Within DFT-PBEsol, Cd4Zn2Al (I4/mmm) is found to have an atomic volume of 20 Å³/atom.
Ca2P (Pnnm) was studied in DFT-r2SCAN, where its atomic volume equals 32 Å³/atom.
ZrNb2 (Cmcm) was studied in DFT-HSE06, where its atomic volume equals 20 Å³/atom.
Within DFT-HSE06, Mo2Sn3Pb (Fmm2) is found to have an atomic volume of 21 Å³/atom.
Within MACE-MPA-0 (machine-learned potential), Ni6Ga4AlIn (I4/mmm) is found to have an atomic volume of 13 Å³/atom.
quaternary Heusler MnCoNiSn (F-43m) was studied in DFT-r2SCAN, where its atomic volume equals 14 Å³/atom.
Al5Si (Cmmm) was studied in DFT-PBEsol, where its atomic volume equals 16 Å³/atom.
Pt3Te2 (R32) was studied in DFT-r2SCAN, where its atomic volume equals 21 Å³/atom.
scheelite LaNbO4 was studied in DFT-PBEsol, where its atomic volume equals 14 Å³/atom. As measured, LaNbO4 (C2/c) has a volume of 13.95 Å³/atom (diffraction).
Within DFT-r2SCAN, Sc3RuPt2 (P4/mmm) is found to have an atomic volume of 17 Å³/atom.
Within GFN1-xTB (tight binding), InAl3PAs3 (P3m1) is found to have an atomic volume of 23 Å³/atom.
Within rVV10, α-KrF2 (I4/mmm) is found to have an atomic volume of 18 Å³/atom.